{"formula": "Rb2SnBrClI4", "sg": "I4mm", "xc": "PBEsol", "remark": "doubtful: the gap is so narrow that the bands may be inverted", "average electron effective mass [mₑ]": 0.22}
{"formula": "B20 manganese monosilicide", "observed": "ordered moment = 0.4 μB (B20, for Mn, approximate, helical ordered state)", "xc": "r2SCAN", "D(E) averaged from about 0.2 eV below to about 0.2 eV above E_F [states/eV per atom]": 0.390, "spin polarization ratio near the Fermi energy [%]": -6.79, "largest on-site spin moment [μB]": 2.161}
{"formula": "Pb2ZrSnO6", "sg": "Fm-3m, #225", "xc": "MACE-MPA-0 (machine-learned potential)", "formation energy from the elements [eV atom⁻¹]": -2.0}
{"formula": "Pb2ZrTiO6 (PZT 50/50)", "sg": "P4mm, #99", "xc": "r2SCAN", "density ρ [g/cm^3]": 7.822, "average distance from each atom to its closest neighbor [Å]": 2.035, "a-axis length [Å]": 5.646, "unit-cell parameter c [Å]": 4.326, "shortest Pb–X distance (X any atom) [Å]": 2.515}
{"formula": "ZrGeO4 (zirconium germanate)", "sg": "P-4m2, #115", "observed": "ZrGeO4 (I41/a): volume = 10.41 Å³/atom (diffraction)", "xc": "rev-vdW-DF2", "atomic volume [Å^3/atom]": 11}
{"formula": "TiSeTe", "sg": "P-6m2, #187", "xc": "LDA", "atomic volume [Å^3/atom]": 23}
{"formula": "BaHgSe2", "sg": "R-3m", "observed": "BaHgSe2 (Pmc21): volume = 30.76 Å³/atom (153 K, diffraction)", "xc": "r2SCAN", "atomic volume [Å^3/atom]": 44}
{"formula": "TaW2Mo2", "sg": "C2/m", "xc": "r2SCAN", "distance from molybdenum to the closest atom in its first coordination shell [Å]": 2.726, "maximum distance from Mo to its first-shell neighbors [Å]": 2.805}
{"formula": "rocksalt hafnium nitride", "sg": "Fm-3m, #225", "case": "biaxial ε_∥ = +2.25%, (001) plane", "observed": "unstrained HfN (Fm-3m): band gap = 0 eV (a metal, no gap)", "xc": "revPBE", "calculated electronic band gap [eV]": 0.0}
{"formula": "In2Au3Sn2", "sg": "C2/m", "xc": "PBE", "mean distance between the gold site and the 6 closest atoms [Å]": 2.877}
{"formula": "Cs2PbSnCl6", "sg": "P4/m, #83", "case": "uniaxial strain ε = -2% along [110]", "xc": "PBEsol", "harmonic mean of the directional hole effective masses [mₑ]": 0.172, "energy relative to the unstrained structure [meV/atom]": 1.944, "uniaxial normal stress (compression negative) [GPa]": -0.766}
{"formula": "ScInN2", "sg": "R-3m, #166", "case": "biaxial ε_∥ = -2%, (0001) plane", "xc": "r²SCANh", "calculated electronic band gap [eV]": 2.8}
{"formula": "CSi2", "sg": "P3m1, #156", "xc": "GFN1-xTB (tight binding)", "remark": "doubtful: it relaxed to a cell whose proportions differ from the given one's by over 8%", "atomic volume [Å^3/atom]": 14}
{"formula": "In3P2As", "sg": "P3m1", "case": "+1% biaxial strain in the (0001) plane", "xc": "PBE0", "calculated electronic band gap [eV]": 1.8}
{"formula": "cubic zirconium nitride", "observed": "bulk modulus = 216 GPa (single crystal, from measured single-crystal elastic constants)", "xc": "MACE-MPA-0 (machine-learned potential)", "bulk modulus B [GPa]": 250}
{"formula": "Ca4Fe2O7", "sg": "Cmce", "xc": "PBE+U", "largest on-site spin moment [μB]": 4.150}